Calculated properties

Crystal & Space group & System & Theory & Remark & Result & experiment \\
\hline
CoNi2Si6 & Immm & Cu substituting for Si (next to 2 Co and 2 Ni), 1 in 24 & PBEsol & - & density of states within about 0.4 eV of the Fermi level 0.210 states/eV per atom & - \\
tetragonal Ti$_{4}$V$_{4}$Mn$_{4}$Fe$_{3}$Co & I4mm & - & SevenNet-0 (machine-learned potential) & - & transverse speed of sound in a polycrystal 1.678 km/s; elastic Debye temperature 246.6 K & - \\
cubic KCdCl$_{3}$ & Pm$\bar{3}$m & neutral Cd vacancy (V$_{Cd}$), 40-atom cell, from the pure elements & TPSS & doubtful: it includes the strain energy of another functional's geometry & defect formation energy 4.52 eV & - \\
(001)-oriented cubic Si$_{2}$C surface & Fd$\bar{3}$m & 8.1 Å film & PBEsol & - & surface energy 0.94 J/m2 & - \\
trigonal ordered SnSe$_{0.5}$S$_{1.5}$ & P$\bar{3}$m1 & nanosheet, 2 layers & PBE+D3(BJ) & - & mean distance to the nearest neighbour 2.612 Å; height between the outermost atoms 9.162 Å; mean spacing of the layers 5.886 Å & - \\
Sn3GeO8 & Cmmm & Sb substituting for Sn (site 2 of 2), 1 in 6 & MACE-MPA-0 (machine-learned potential) & - & substitution energy 1.04 eV & - \\
PbCl2-type BaI$_{2}$ & - & Se dopant on an I site (Se$_{I}$) (3-fold site), 12.5% Se & revPBE+D3(BJ) & - & calculated widest gap near the Fermi level 2.553 eV; calculated gap between filled and empty levels 0.614 eV & - \\
hexagonal TiMoN$_{2}$ & P$\bar{6}$m2 & - & PET-OMAD-S (machine-learned potential) & - & lowest optical phonon at the zone centre (negative if imaginary) 204.5 cm⁻¹ & - \\
Hf2NbTi5Si8 & Pmm2 & Y substituting for Hf (site 1 of 2), 1 in 4 & r2SCAN & - & density of states within about 0.4 eV of the Fermi level 0.527 states/eV per atom & - \\
(100)-oriented monoclinic ordered Ge$_{0.8}$Si$_{0.2}$ surface & C2/m & 11.5 Å film, hydrogen-capped & HSE06@PBE & - & ionization energy 4.91 eV & - \\
lanarkite-type Pb$_{2}$MoO$_{5}$ & - & - & PBEsol & - & hole mass (harmonic mean over directions) 2.476 m_e & - \\
CoPdNi & - & (11-20) film, about 8 Å thick, with Fe for the outermost Pd & PW91 & - & density of states within about 0.2 eV of the Fermi level 1.141 states/eV per atom; spin polarisation near the Fermi level -78.11 %; largest spin moment on one atom 3.307 μB & - \\
orthorhombic Y$_{3}$Sb$_{2}$P & Immm & - & r2SCAN+rVV10 & - & density of states within about 0.4 eV of the Fermi level 0.138 states/eV per atom & - \\
(0001)-oriented D019 Fe$_{3}$Ga surface & - & 6.2 Å film & PW91 & - & net moment 1.79 μB/atom & - \\
WMoS4 & P-3m1 & Cr substituting for W, 1 in 6 & PBE0 & doubtful & calculated widest gap near the Fermi level 1.550 eV; calculated gap between filled and empty levels 1.550 eV & undoped WMoS4 (alloy, P63/mmc): band gap 1.4 eV (photoluminescence at ambient conditions) \\
orthorhombic ordered Cu$_{2}$Sb$_{0.25}$As$_{0.75}$ & Amm2 & - & LDA & - & density of states within about 0.4 eV of the Fermi level 0.312 states/eV per atom & - \\
MoW3S8 & R3m & sheet, 1 layer & PBE0@PBE & - & ionization energy 6.39 eV & - \\
(001)-oriented MnP-type PtGe surface & Pnma & 9.1 Å film & optB88-vdW & doubtful: it includes the strain energy of another functional's geometry & surface energy 1.16 J/m2 & - \\
rhombohedral C & R$\bar{3}$m & neutral Li interstitial (Li$_{i}$), 36-atom cell & rVV10 & - & largest shift of a host atom 0.073 Å & - \\
monoclinic Sn$_{2}$GeSe$_{6}$ & C2/m & neutral Se vacancy (V$_{Se}$) (next to 2 Ge and 1 Sn), 27-atom cell, from the pure elements & PBE+D3(BJ) & - & defect formation energy 0.88 eV & - \\
AlB2P2As & Imm2 & - & PBEsol & - & energy of formation -0.16 eV/atom & - \\
(11$\bar{2}$0)-oriented 2H-AlP surface & - & 15.5 Å film & LDA & - & ionization energy 5.65 eV & - \\
Mg3Zn2O5 & R-3m & - & PBE0 & - & calculated widest gap near the Fermi level 5.170 eV; calculated gap between filled and empty levels 5.170 eV & - \\
orthorhombic SrRuO$_{3}$ & Cmcm & - & r2SCAN & - & density of states within about 0.4 eV of the Fermi level 0.638 states/eV per atom & - \\
Ga2TeSe & P3m1 & sheet, 1 layer & PBEsol+D3(BJ) & - & energy of formation -0.27 eV/atom & - \\
(100)-oriented β-GaAlO$_{3}$ surface & - & 11.8 Å film & PBE0@PBE & - & electron affinity 3.09 eV & - \\
rhombohedral Bi$_{2}$Te$_{3}$ & R$\bar{3}$m & nanosheet, 3 layers & revPBE+D3(BJ) & - & electron affinity 4.09 eV & Bi2Te3 (R-3m): electron affinity 5.2 eV \\
(010)-oriented monoclinic ordered Sn$_{0.5}$Ge$_{0.5}$O$_{2}$ surface & P2$_{1}$/c & 7.5 Å film & PBE & - & electron affinity 6.45 eV & - \\
cubic perovskite CsSnCl$_{3}$ & - & - & MACE-MPA-0 (machine-learned potential) & - & volume 35.6 Å³/atom & volume 33.35 Å³/atom (diffraction) \\
orthorhombic Rb$_{2}$AgSb & Cmcm & Mg dopant on an Ag site (Mg$_{Ag}$), 25% Mg & r2SCAN & doubtful: the moment doesn't fit the electron count, so bands are partly filled on this k-mesh & net spin moment of the cell 0.852 μB; largest spin moment on one atom 0.029 μB & - \\
(11$\bar{2}$0)-oriented trigonal LiCuSn$_{2}$ surface & P$\bar{3}$m1 & 6.4 Å film & PBE & - & density of states within about 0.2 eV of the Fermi level 0.433 states/eV per atom & - \\
SnS$_{2}$ & - & As dopant on a S site (As$_{S}$) in a sheet, 1 in 24 & HSE06+D3(BJ) & doubtful & ionization energy 6.82 eV & - \\